First-principles data

compound, space group, system, theory, remark, result, experiment
PtAl₄Si, P4/mmm, -, r2SCAN+rVV10, -, formation enthalpy -0.50 eV/atom, -
antimony(III) fluoride (SbF₃), Ama2, under an applied pressure of 1.5 GPa, GW (G0W0@PBEsol), -, calculated direct band gap 7.255 eV, -
LaNiO₃, Imma, shear strain of +0.75% between the [010] and [001] directions, DFT (r2SCAN), -, density of states within about 0.2 eV of the Fermi energy 0.288 states/eV per atom; E_strained − E_unstrained 0.181 meV atom⁻¹; σ_shear 0.695 GPa, -
Cd₂ZnF₆, P3̄m1, -, DFT (r2SCAN), doubtful, harmonic mean of the directional hole effective masses 2.279 m₀, -
MgCuIn, F4̄3m, -, DFT (r2SCAN), -, formation enthalpy -0.09 eV/atom, -
alpha-lead(IV) oxide, Pbcn, uniaxially strained by -1% along [100], SCAN, -, volume 13.8 A^3/atom, unstrained PbO2 (Pbcn): volume 13.49 Å³/atom (diffraction)
Ba2CuAg3O4, C2/m, -, DFT (r2SCAN), -, harmonic mean of the directional hole effective masses 0.853 m₀; maximum zone-centre vibrational frequency of the computational cell 600.5 cm^-1; mixing enthalpy with respect to I41/amd BaCu₂O₂ and I41/amd BaAg₂O₂ -3.588 meV atom⁻¹, -
Hf₄CoP, I422, -, PET-OMat-S (machine-learned potential), -, "c44 58.15 GPa; Poisson's ratio (Hill) 0.329; polycrystalline P-wave velocity 4.012 km s⁻¹; speed of sound (shear waves, polycrystal) 2.027 km s⁻¹; ΘD (elastic) 258.6 K", -
TaCoNi, Imma, -, PBEsol+SOC, -, density of states within about 0.4 eV of the Fermi energy 1.241 states/eV per atom, -
α-tellurium dioxide, P4₁2₁2, -, DFT (PBEsol), -, volume 14.6 A^3/atom, volume 14.66 Å³/atom (diffraction)
In₄AsPSb₂, I4̄, -, DFT (LDA), -, volume 29.6 A^3/atom, -
magnesium telluride (MgTe), F4̄3m, -, hybrid DFT (HSE06), -, calculated direct band gap 3.272 eV, band gap 3.5 eV (quoted in the Experimental column of Table 1)
PbGe₅SiC, Pmm2, -, PET-OMAD-S (machine-learned potential), -, volume 20.8 A^3/atom, -
YBiO₂F₂, P4̄m2, -, mBJ, -, optical absorption threshold at 10 per micron 4.775 eV; reflectance at 589 nm 10.84 %; refractive index at 589 nm 1.982; extinction coefficient κ (λ = 589 nm) 0.000; refractive index at 193 nm 2.248; extinction coefficient κ (λ = 193 nm) 0.661, -
MgZn₄S₅, R3m, -, DFT (LDA), -, conduction-band effective mass 0.17 m₀, -
SiGe₅Sb₈, Cc, -, DFT (PBEsol), without LO-TO splitting, maximum zone-center phonon frequency (no LO-TO splitting) 322 cm^-1, -
InB₃Sb₂As₂, Amm2, -, AM05, -, volume 19.6 A^3/atom, -
CsRbSF₆, P3m1, -, OFR2, doubtful, harmonic mean of the directional hole effective masses 3.289 m₀, -
Ca2SF2, P-3m1, -, DFT (r2SCAN), -, volume 17.3 A^3/atom, -
BaNa₂Mg, Fm3̄m, -, SCAN, -, formation enthalpy 0.07 eV/atom, -
AlB2-type tungsten diboride, P6/mmm, -, DFT (r2SCAN), -, volume 8.7 A^3/atom, volume 8.03 Å³/atom (diffraction)
Ta₂Ni₄Al₃Ga₃, I4/mmm, -, DFT (PBEsol), -, lowest zone-centre optic mode frequency (negative when imaginary) 93.39 cm^-1, -
NiAuAgIn, I4̄m2, -, hybrid DFT (HSE06), -, "c13 119.0 GPa; c33 147.8 GPa; c44 50.15 GPa; Poisson's ratio (Hill) 0.406; polycrystalline P-wave velocity 3.595 km s⁻¹; speed of sound (shear waves, polycrystal) 1.427 km s⁻¹", -
AgNiCu₂, Pmm2, -, DFT (r2SCAN), -, ρ_calc 9.648 g/cm^3; mean NN distance 2.514 angstrom; lattice parameter a 2.717 angstrom; b lattice parameter 3.352 angstrom; cell length c 5.549 angstrom; average of the 12 shortest interatomic distances from the Ag site 2.682 angstrom, -
titanium(IV) sulfide (TiS₂), I4₁/amd, -, r2SCAN+D3(BJ)-ATM, -, density of states within about 0.2 eV of the Fermi energy 0.118 states/eV per atom, -
Y₅AlN₆, Cmmm, -, PET-OMat-S (machine-learned potential), -, lowest zone-centre optic mode frequency (negative when imaginary) -298.4 cm^-1, -
Mo₆AlGe, Pm3̄, -, vdW-DF-cx, -, volume 14.9 A^3/atom, -
Mg₄Sn₃GeN₈, P1, -, DFT (r2SCAN), -, "average ε∞ 5.281; n_avg (long-wavelength limit, mean over directions) 2.298", -
K2MgGeS4, I-42m, -, hybrid DFT (HSE06), doubtful, harmonic mean of the directional hole effective masses 0.998 m₀, -
Mg₂ZrS₃O, Cm, -, DFT (r2SCAN), -, εs 13.0, -
trichromium silicide (Cr₃Si), Pm3̄n, under biaxial strain of -2% in the (111) plane, hybrid DFT (HSE06), -, volume 10.7 A^3/atom, unstrained Cr3Si (Pm-3n): volume 11.81 Å³/atom (diffraction)
Ga₆AlP₃As₄, R3m, -, DFT (PBEsol), -, harmonic mean of the directional hole effective masses 0.166 m₀; VRH shear modulus G 46.27 GPa; Young's modulus (Voigt–Reuss–Hill average) 115.3 GPa; c11 145.5 GPa; c12 44.98 GPa, -